* PtTe in R-3m: revPBE longitudinal sound speed 2.41 km s⁻¹, transverse sound velocity 1.30 km s⁻¹, Debye characteristic temperature 141 K
* Mg3Al2Si3O12 in Ia-3d: r2SCAN meta-GGA bulk modulus K 176 GPa; vs experiment: bulk modulus = 175 GPa (garnet, 298 K, adiabatic)
* diaspore (AlO(OH)) in Pnma: rVV10 a 9.542 Å, b-axis lattice constant 2.884 Å, c 4.446 Å; vs experiment: a = 9.425 Å (Pbnm b is Pnma a, on the paper's own axes)
* Cs3Sb2Br9 in P-3m1: GGA-PBE computed band gap 2.02 eV; vs experiment: optical gap = 2.3 eV (powder)